When LiLuNiSn in F-43m is calculated with HISS, the theoretical widest DOS gap near the Fermi level EF is 0.510 eV and the theoretical energy gap between occupied and unoccupied states is 0.510 eV. When Al(Zn) in trigonal sodium lithium zinc oxide NaLiZnO2 in P3m1, no. 156 (1 out of 9) is calculated with HSE, the theoretical widest DOS gap near the Fermi level EF is 3.182 eV and the theoretical energy gap between occupied and unoccupied states is 0.000 eV. We ran RS-DDH on P(Bi) in tetragonal scheelite bismuth vanadate in I4_1/a, no. 88 (1 out of 4) and found that its theoretical widest DOS gap near the Fermi level EF is 3.076 eV and its theoretical energy gap between occupied and unoccupied states is 3.076 eV. We ran SCAN on tetragonal Ga2AsSb in I-42d, no. 122 and found that its theoretical widest DOS gap near the Fermi level EF is 0.220 eV and its theoretical energy gap between occupied and unoccupied states is 0.220 eV. Experimentally, GaAs0.5Sb0.5 (alloy, F-43m) has a band gap of 0.81 eV. We ran HSE on LaScGeO5 in C2/c and found that its theoretical widest DOS gap near the Fermi level EF is 5.720 eV and its theoretical energy gap between occupied and unoccupied states is 5.720 eV. When Ta(Ag) in orthorhombic silver aluminate (1 out of 8) is calculated with RS-DDH+SOC, the theoretical widest DOS gap near the Fermi level EF is 1.371 eV and the theoretical energy gap between occupied and unoccupied states is 1.371 eV. As measured, undoped AgAlO2 (orthorhombic β, Pna21) has a band gap of 2.95 eV. We ran r²SCAN+rVV10 on neutral Cl(N) in monoclinic MnN2Cl2 in C2/m, no. 12 (supercell of 35 atoms) (remark: not the ground state) and found that its theoretical widest DOS gap near the Fermi level EF is 2.778 eV and its theoretical energy gap between occupied and unoccupied states is 2.778 eV. When Cd(Ag) in tetragonal potassium silver carbide KAgC2 in P4/mmm, no. 123 (1 out of 8) is calculated with MS-PBEl, the theoretical widest DOS gap near the Fermi level EF is 2.258 eV and the theoretical energy gap between occupied and unoccupied states is 0.000 eV. When Cu(Si) in pyrochlore-type indium disilicate (1 out of 8) is calculated with HISS (remark: doubtful), the theoretical widest DOS gap near the Fermi level EF is 1.969 eV. We ran HSE on a free-standing 2D crystal of In4S5Br (small pair separation) and found that its theoretical widest DOS gap near the Fermi level EF is 1.366 eV and its theoretical energy gap between occupied and unoccupied states is 1.298 eV. We ran GGA-PBEsol on Zn(In) in a sheet of indium gallium telluride InGaTe2 (1 out of 9) and found that its theoretical widest DOS gap near the Fermi level EF is 1.077 eV. We ran MS-B86bl on orthorhombic gallium bismuth oxide GaBiO4 in Cmmm, no. 65 and found that its theoretical widest DOS gap near the Fermi level EF is 1.645 eV. When Ir(Ta) (3-fold site) in hexagonal perovskite Ba5Ta4O15 (1 out of 4) is calculated with HSE (remark: doubtful), the theoretical widest DOS gap near the Fermi level EF is 1.198 eV. In the lab, undoped Ba5Ta4O15 (hexagonal layered perovskite, P-3m1) shows an optical gap of 3.97 eV (powder, 298 K, UV-vis diffuse reflectance). We ran HSEsol on Bi substituting for Si in CuInSiO4 in Imma (1 in 6) and found that its theoretical widest DOS gap near the Fermi level EF is 1.034 eV, its theoretical energy gap between occupied and unoccupied states is 0.511 eV, its total magnetization of the cell is 1 μ_B and its maximum site-projected spin moment is 0.417 μ_B. We ran r²SCAN+rVV10+SOC on Sn(In) (site 1 of 2) in orthorhombic indium aluminum phosphide InAlP2 in Aem2, no. 39 (1 out of 8) and found that its theoretical widest DOS gap near the Fermi level EF is 1.294 eV and its theoretical energy gap between occupied and unoccupied states is 0.000 eV. Experiment gives In0.5Al0.5P (zincblende random alloy, F-43m) a smallest direct gap of 2.6 eV (film, low-temperature optical absorption). We ran HSE on neutral V(O) (4-fold site) in monoclinic sodium lithium hafnium oxide Na2Li2HfO4 in C2/m, no. 12 (supercell of 27 atoms) and found that its theoretical widest DOS gap near the Fermi level EF is 3.410 eV and its theoretical energy gap between occupied and unoccupied states is 1.364 eV. We ran r²SCAN on triclinic ZnFePO5 in P-1, no. 2 and found that its theoretical widest DOS gap near the Fermi level EF is 1.191 eV and its theoretical energy gap between occupied and unoccupied states is 1.191 eV. We ran DFT-LDA on rhombohedral cadmium mercury zinc telluride CdHgZn3Te5 in R3m, no. 160 and found that its theoretical widest DOS gap near the Fermi level EF is 0.298 eV and its theoretical energy gap between occupied and unoccupied states is 0.298 eV. We ran HSEsol on Si(O) (site 2 of 5) in β-magnesium molybdate in C2/m, no. 12 (1 out of 32) and found that its theoretical widest DOS gap near the Fermi level EF is 1.837 eV, its theoretical energy gap between occupied and unoccupied states is 1.409 eV and its total magnetization of the cell is 2 μ_B. Measurements on MgMoO4 (C2/m) find an optical gap of 4.97 eV (the energy at which the edge's Urbach tails converge, from 100 to 500 K, by optical absorption, on a single crystal). We ran optB88-vdW on Ta(As) (6-fold site) in monoclinic arsenic telluride (1 out of 12) (remark: doubtful: the moment doesn't fit the electron count, so bands are partly filled on this k-mesh) and found that its theoretical widest DOS gap near the Fermi level EF is 0.294 eV and its theoretical energy gap between occupied and unoccupied states is 0.000 eV. In the lab, undoped As2Te3 (C2/m) shows a band gap of 1.0 eV (298 K). We ran HSE on Ni substituting for Ta in wolframite-type ScTaO4 in P2/c (1 in 4) (remark: doubtful: the cell isn't fully relaxed) and found that its theoretical widest DOS gap near the Fermi level EF is 2.264 eV, its theoretical energy gap between occupied and unoccupied states is 0.385 eV, its total magnetization of the cell is 1 μ_B and its maximum site-projected spin moment is 0.429 μ_B. We ran DD-r²SCANH+SOC on Ag(Cu) in orthorhombic cesium copper sulfide CsCuS4 in P2_12_12_1, no. 19 (25% Ag-doped) and found that its theoretical widest DOS gap near the Fermi level EF is 3.525 eV and its theoretical energy gap between occupied and unoccupied states is 3.525 eV. When In(Sn) in tetragonal silver gallium tin sulfide AgGaSnS4 in I-4, no. 82 (1 out of 5) is calculated with vdW-DF2, the theoretical widest DOS gap near the Fermi level EF is 1.606 eV and the theoretical energy gap between occupied and unoccupied states is 0.000 eV. We ran HSE on a neutral Mg vacancy in MgCdZn2O4 in P-42m (32-atom cell) and found that its theoretical widest DOS gap near the Fermi level EF is 1.622 eV, its theoretical energy gap between occupied and unoccupied states is 0.426 eV, its total magnetization of the cell is 2 μ_B and its maximum site-projected spin moment is 0.409 μ_B. When Sr(Ba) in Ruddlesden-Popper barium orthostannate in I4/mmm, no. 139 (1 out of 10) is calculated with DSH+SOC, the theoretical widest DOS gap near the Fermi level EF is 5.762 eV and the theoretical energy gap between occupied and unoccupied states is 5.762 eV. When Mn(In) (site 1 of 2) in bixbyite indium oxide in Ia-3, no. 206 (1 out of 16) is calculated with HSE (remark: doubtful), the theoretical widest DOS gap near the Fermi level EF is 1.787 eV. Experiment gives undoped In2O3 (cubic, Ia-3) a band gap of 2.8 eV (direct). When Bi(Te) (site 2 of 2) in tetragonal Cd5SeTe4 in I-4m2, no. 119 (1 out of 12) is calculated with HSE (remark: doubtful: the k-mesh, or the interpolation on it, may be too coarse), the theoretical widest DOS gap near the Fermi level EF is 0.874 eV. Experimentally, undoped Cd5SeTe4 (alloy, F-43m) has a band gap of 1.43 eV (photoluminescence). We ran r²SCANh on Pb(Ta) in monoclinic lanthanum tantalate (12.5% Pb-doped) and found that its theoretical widest DOS gap near the Fermi level EF is 2.525 eV, its theoretical energy gap between occupied and unoccupied states is 1.596 eV, its total magnetization of the cell is 1 μ_B and its maximum site-projected spin moment is 0.488 μ_B. When Rh(W) in scheelite-type calcium tungstate (12.5% Rh-doped) is calculated with rVV10, the theoretical widest DOS gap near the Fermi level EF is 1.094 eV and the theoretical energy gap between occupied and unoccupied states is 0.262 eV. We ran optB86b-vdW on neutral V(Cs) in tetragonal Cs2NbSBr5 in I4mm, no. 107 (supercell of 36 atoms) and found that its theoretical widest DOS gap near the Fermi level EF is 1.346 eV and its theoretical energy gap between occupied and unoccupied states is 0.000 eV. When B(Al) in triclinic ZnAlSiN3 in P1, no. 1 (1 out of 6) is calculated with DD-r²SCANH, the theoretical widest DOS gap near the Fermi level EF is 5.614 eV and the theoretical energy gap between occupied and unoccupied states is 5.614 eV. We ran HSE on Cl(F) (site 1 of 3) in monoclinic copper zinc fluoride CuZnF5 in C2/c, no. 15 (1 out of 20) (remark: not the ground state) and found that its theoretical widest DOS gap near the Fermi level EF is 3.327 eV, its theoretical energy gap between occupied and unoccupied states is 1.663 eV, its total magnetization of the cell is 8 μ_B and its maximum site-projected spin moment is 1.326 μ_B.